| Compound | Symmetry | System | Theory | Remark | Result | expt. |
|---|---|---|---|---|---|---|
| hexagonal close-packed platinum | - | - | EAM (force field) | - | atomic volume 15.2 A^3/atom | Pt (Fm-3m): volume = 15.08 Å³/atom (diffraction) |
| Ru2HfSb | P4/mmm, no. 123 | - | HSE06 | doubtful: it includes the strain energy of another functional's geometry | heat of formation -0.64 eV atom⁻¹ | - |
| Cr8MgGa | P-1 | - | PBEsol | - | heat of formation 0.16 eV atom⁻¹ | - |
| Pt2TaSeS4Te | Cm, no. 8 | - | r2SCAN+D3(BJ) | - | average distance from S to its 3 nearest neighbors 2.450 Å | - |
| NiFe5 | P4/mmm, no. 123 | under uniaxial strain of -3% in the [001] direction | rev-vdW-DF2 | not the ground state | density of states within about 0.2 eV of the Fermi energy 0.987 states/eV per atom; spin polarization near the Fermi level -30.63 %; largest atomic spin magnetic moment 2.483 μ_B | - |
| In2MnZnF6 | Fm-3m | - | r2SCAN | - | lowest optical-branch frequency at the BZ center (negative for an imaginary mode) -39.34 cm⁻¹ | - |
| AlCuAg | Cc, no. 9 | - | PBEsol | - | bulk elastic modulus 130 GPa | - |
| Hf2Se (dihafnium selenide) | P6_3/mmc, no. 194 | - | HSE06 | - | lowest optical-branch frequency at the BZ center (negative for an imaginary mode) 75.64 cm⁻¹ | - |
| BrF5 (bromine pentafluoride) | Cmc2_1, no. 36 | at 3 GPa | HSE06+D3(BJ) | - | atomic volume 13.3 A^3/atom | - |
| Co2YB2 | I4/mmm, no. 139 | - | PBEsol | - | ab-plane electron-phonon resistivity at 300 K 14.35 micro-ohm cm; phonon-limited resistivity along the c axis at 300 K 8.142 micro-ohm cm; electron-phonon interaction constant lambda 0.216; 300 K electron mean free path 12.66 nm | - |
| Bi2InTlS4 | R-3m, no. 166 | 1/1 SL | PBEsol | - | C44 34.15 GPa; VRH Poisson's ratio 0.277; speed of sound (longitudinal, polycrystalline) 3.341 km s⁻¹; aggregate shear-wave velocity VS 1.857 km s⁻¹; θD from elastic constants 209.2 K | - |
| Al2In2As3Sb | R3m, no. 160 | - | r2SCAN+SOC | doubtful: it includes the strain energy of another functional's geometry | heat of formation -0.40 eV atom⁻¹ | - |
| Si3Ge2Sn | I-4m2, no. 119 | under uniaxial strain of +2.4% in the [001] direction | PBEsol | - | elastic strain energy 3.788 meV per atom; uniaxial normal stress (compression negative) 2.293 GPa | - |
| W2TiSiC4 | P3m1 | - | PET-MAD-S 1.6 (machine-learned potential) | - | heat of formation 0.10 eV atom⁻¹ | - |
| NiCo5 | P4/mmm, no. 123 | - | optB88-vdW | - | net spin moment 1.45 μB/atom | - |
| Al2VHf | I4/mmm, no. 139 | - | r2SCAN | - | lowest optical-branch frequency at the BZ center (negative for an imaginary mode) 90.59 cm⁻¹; ab-plane electron-phonon resistivity at 300 K 17.60 micro-ohm cm; phonon-limited resistivity along the c axis at 300 K 21.45 micro-ohm cm; electron-phonon interaction constant lambda 0.353; 300 K electron mean free path 8.255 nm | - |